Simulation summary

V3Zn6Al2Ga (C2/m)
functional: PBEsol
longitudinal sound speed in the polycrystalline material: 6.066 km/s
polycrystalline transverse sound velocity: 3.580 km/s
Debye characteristic temperature from elastic data: 495.6 K

Sc2GaN3 (P2/m)
functional: optPBE-vdW
calculated minimum direct band gap: 0.714 eV

ordered In0.25Ga0.75P0.5Sb0.5 (R3m), +3% shear strain between [11-20] and [1-100]
functional: PET-OMAD-S (machine-learned potential)
remark: without LO-TO splitting
maximum zone-center phonon frequency (no LO-TO splitting): 344 1/cm

AuCN (R3m)
functional: HSE06+D3
lowest optical phonon frequency at Γ (imaginary shown as negative): 238.9 1/cm

β-HfMo2O8 (C2/c), +1.5% uniaxial strain along [100]
functional: HSE06
lowest optical phonon frequency at Γ (imaginary shown as negative): 65.07 1/cm

alpha-SnS, -2% biaxial strain in the (100) plane
functional: r²SCAN
volume: 24.9 A^3/atom
measured: unstrained SnS (Pnma): volume = 24.31 Å³/atom (diffraction)

BaPdBi2 (Cmcm)
functional: PBEsol
Debye characteristic temperature from elastic data: 159.8 K

Zn2Ga2S5 (P-3m1)
functional: PET-OMAD-S+D3(BJ) (machine-learned potential)
formation energy: -0.74 eV/atom

ScBiO3 (Cc)
functional: optB88-vdW
calculated minimum direct band gap: 2.869 eV

HfPdAgAl (F-43m)
functional: HSE06
B_0: 146 GPa

PdNi2Al (P4/mmm)
functional: PBEsol
density of states N(E) averaged over approximately E_F ± 0.2 eV: 0.887 states/eV per atom
average Fermi velocity: 2.607 10⁵ m/s
spin polarization near the Fermi level: -38.89 %
Hill-averaged shear modulus G_H: 85.15 GPa
modulus of elasticity (Hill average): 223.3 GPa
C11: 259.0 GPa

CoPt (Pmma)
functional: WC
remark: not the ground state
calculated energy gap: 0.00 eV
measured: CoPt (phase not stated): band gap = 0 eV (metallic, no gap)

Sc2CF2 (R-3m), +2.25% biaxial strain in the (0001) plane
functional: rVV10
volume: 13.7 A^3/atom

Ag2TlGaSSe3 (P1)
functional: HSE06
m_e*: 0.09 m_e

ordered LiIn0.5Al0.5Te2 (I-4)
functional: HSE06
formation energy: -0.82 eV/atom

ordered Mg0.75Zn0.25Se (R-3m)
functional: HSE06
calculated energy gap: 1.77 eV

Rb5NaO2Te (P4/mmm)
functional: SevenNet-l3i5 (machine-learned potential)
B_0: 16 GPa

PbCd3S4 (Cm), +2% biaxial strain in the (100) plane
functional: HSE06
lowest optical phonon frequency at Γ (imaginary shown as negative): 27.58 1/cm

MgAg2SiS4 (I-42m)
functional: r²SCAN+D3(BJ)
m_h* (harmonic average over directions): 1.148 m_e

ordered Al2Se1.5S1.5 (Cm), +1% uniaxial strain along [001], other dimensions held
functional: PET-OMAD-S+D3(BJ) (machine-learned potential)
lowest optical phonon frequency at Γ (imaginary shown as negative): 45.62 1/cm

Ca4N2HI (R-3m)
functional: MS-B86bl
calculated minimum direct band gap: 2.472 eV

ordered TiTa0.5Nb0.5Ru2 (P4/mmm)
functional: r²SCAN
basal-plane ρ_e-ph at 300 K: 49.59 μΩ cm
phonon-limited resistivity along the c axis at 300 K: 48.79 μΩ cm
electron-phonon coupling constant λ: 0.866
mean free path of electrons at 300 K: 3.298 nm

PbFeO3 (Pm-3m)
functional: LDA
density of states N(E) averaged over approximately E_F ± 0.2 eV: 0.337 states/eV per atom
spin polarization near the Fermi level: 3.17 %
largest single-site spin moment (m_max): 2.668 μ_B
measured: PbFeO3 (charge-ordered orthorhombic perovskite superstructure, Cmcm): ordered moment = 3.8 μB (for Fe, 2 K, neutron powder diffraction)

CaTi2Pt3 (P4/mmm)
functional: SevenNet-0 (machine-learned potential)
remark: doubtful: it relaxed to a cell whose proportions differ from the given one's by over 8%
formation energy: -0.95 eV/atom

Cs2KCuF6 (Fm-3m), -2.4% biaxial strain in the (111) plane
functional: HSE12
largest single-site spin moment (m_max): 1.353 μ_B
energy relative to the unstrained structure: 4.104 meV/atom
average in-plane stress (σ_xx + σ_yy)/2 (tensile > 0): -1.542 GPa

Cs2WO2S2 (C2/c)
functional: SevenNet-l3i5 (machine-learned potential)
Hill-averaged shear modulus G_H: 3.00 GPa
modulus of elasticity (Hill average): 8.04 GPa
Γ-point frequency of the computational cell's topmost phonon branch: 900.0 1/cm
Voigt-Reuss-Hill Poisson ratio ν_VRH: 0.339
longitudinal sound speed in the polycrystalline material: 1.786 km/s
polycrystalline transverse sound velocity: 0.881 km/s

ordered AlTlS0.5Se1.5 (P3m1), -2% biaxial strain in the (0001) plane
functional: PBEsol
energy relative to the unstrained structure: 6.686 meV/atom
average in-plane stress (σ_xx + σ_yy)/2 (tensile > 0): -2.499 GPa

Li2CaI4 (C2/m)
functional: r²SCAN+D3(BJ)-ATM
formation energy: -1.78 eV/atom

cubic Ni4N, -2.4% biaxial strain in the (001) plane
functional: OFR2
total magnetic moment per atom: 0.25 μ_B/atom

Na2CaSnSTe3 (Cm), +2% biaxial strain in the (100) plane
functional: HSE06
calculated minimum direct band gap: 1.877 eV

ordered KTlSe0.5S1.5 (Fmm2)
functional: HSE06
remark: doubtful: it includes the strain energy of another functional's geometry
mixing energy relative to KTlSe2 and KTlS2 in the I4/mcm structure: 3.761 meV/atom

Pt2Ni2GeSi (P4mm)
functional: PET-OMat-S (machine-learned potential)
remark: without LO-TO splitting
maximum zone-center phonon frequency (no LO-TO splitting): 427 1/cm